{"formula": "YNi3Al2", "sg": "Cmmm, No. 65", "xc": "DFT (PBEsol)", "volume per atom [Å³/atom]": 15}
{"formula": "Y2In4O9", "sg": "Cm, No. 8", "xc": "SevenNet-l3i5 (machine-learned potential)", "volume per atom [Å³/atom]": 13}
{"formula": "AgNbSeS2", "sg": "Cmc21, No. 36", "xc": "DFT (PBEsol)", "volume per atom [Å³/atom]": 18}
{"formula": "Mg2Zn2S3Se", "sg": "P4/mmm", "xc": "HSE06 hybrid DFT", "volume per atom [Å³/atom]": 18}
{"formula": "SnGeSe4", "sg": "P2/m, No. 10", "xc": "r2SCAN+D3(BJ)", "volume per atom [Å³/atom]": 25}
{"formula": "Mg2AlGa3O8", "sg": "R-3m", "xc": "DFT-LDA", "volume per atom [Å³/atom]": 10}
{"formula": "TaCo4Ga3", "sg": "I4/mmm", "xc": "r2SCAN meta-GGA", "volume per atom [Å³/atom]": 12}
{"formula": "V3S4 (trivanadium tetrasulfide)", "sg": "C2/m, No. 12", "xc": "MACE-MPA-0 (machine-learned potential)", "remark": "not the ground state", "volume per atom [Å³/atom]": 15, "observed": "volume 15.62 Å³/atom (diffraction)"}
{"formula": "In8AlGaP6Sb4", "sg": "C2, No. 5", "xc": "r2SCAN meta-GGA", "volume per atom [Å³/atom]": 28}
{"formula": "AgSbS3", "sg": "C2/m, No. 12", "xc": "r2SCAN meta-GGA", "volume per atom [Å³/atom]": 24}
{"formula": "SnSi3", "sg": "Imm2, No. 44", "xc": "HSE06 hybrid DFT", "volume per atom [Å³/atom]": 23}
{"formula": "CaPo (calcium polonide)", "sg": "Fm-3m, No. 225", "xc": "r2SCAN meta-GGA", "volume per atom [Å³/atom]": 35}